DFT results

| Compound | Symmetry | Case | lab value | Theory | Remark | Result |
|---|---|---|---|---|---|---|
| thallium lithium manganese hydride Tl₂LiMnH₆ | P-3m1 | at 2 GPa | - | r2SCAN meta-GGA | - | magnetic moment 0.20 μB/atom |
| ilmenite-type NiO₃Ti | - | - | formation enthalpy -1202.4 kJ/mol, or -2.4924 eV/atom (298 K) | GAM | not the ground state; doubtful: it includes the strain energy of another functional's geometry | formation energy -1.70 eV/atom |
| Mn-Co-Pt compound MnCoPt₆ | P4mm | - | - | r2SCAN meta-GGA | - | density of states within about 0.4 eV of the Fermi level 0.771 states/eV per atom; largest spin moment on one atom 4.016 μB |
| Ta-Ru-Al compound TaRu₄Al₃ | P4/mmm | - | - | HSE06 hybrid DFT | - | calculated band gap 0.00 eV |
| Nb3W4Mo | P4/mmm | - | - | DFT (PBEsol) | without LO-TO splitting | highest zone-center phonon 277 cm-1 |
| Ir-Co-Pt-Al compound IrCo₂PtAl₄ | R-3m | - | - | MACE-MPA-0 (machine-learned potential) | - | volume 13.0 Å³/atom |
| Sr-Ag-Sn compound SrAg₂Sn₂ | P4/nmm | - | SrAg2Sn2 (I4/mmm): volume 25.58 Å³/atom (diffraction) | HSE06 hybrid DFT | - | volume 25.8 Å³/atom |
| Co-Pt-Ag-Al compound CoPtAgAl₃ | I4/mmm | on the lattice of CoNiAgAl3 | - | r2SCAN meta-GGA | - | density of states within about 0.4 eV of the Fermi level 0.215 states/eV per atom; spin polarisation near the Fermi level 10.90 %; largest spin moment on one atom 1.196 μB |
| Ir₄S₃Sb₄Te | R3 | - | - | MACE-MPA-0+D3(BJ) (machine-learned potential) | without LO-TO splitting | highest zone-center phonon 321 cm-1 |
| Hf₃Se₄Te₂ | C2/m | - | - | rev-vdW-DF2 | - | volume 26.8 Å³/atom |
| MgPb₄S₃Se₂ | I4/mmm | - | - | HSE06 hybrid DFT | - | formation energy -0.72 eV/atom |
| beta′-AgZn | Pm-3m | - | - | AM05 | without LO-TO splitting | highest zone-center phonon 164 cm-1 |
| As₄CdGa₂Si | I-42m | - | - | DFT (PBEsol) | - | lowest optical phonon at the zone centre (negative if imaginary) 56.70 cm⁻¹ |
| MgPd5Cd2 | I4/mmm | on the lattice of MgPd5Zn2 | - | GAM | - | density of states within about 0.2 eV of the Fermi level 0.249 states/eV per atom |
| CaO₈Sb₄Sr | Cm | - | - | rev-vdW-DF2 | - | median energy of the optical transitions 6.177 eV |
| Y-Co-Zn compound YCoZn₄ | F-43m | at 7.5 GPa | - | rSCAN | - | hole mass (harmonic mean over directions) 0.211 m_e |